How well do first-principles methods describe In2(HPO3)3 (P63/m)?

Volume
- experiment: 13.34 Å³/atom (293 K, diffraction)
- calculated, DFT-r2SCAN: 13.63 Å³/atom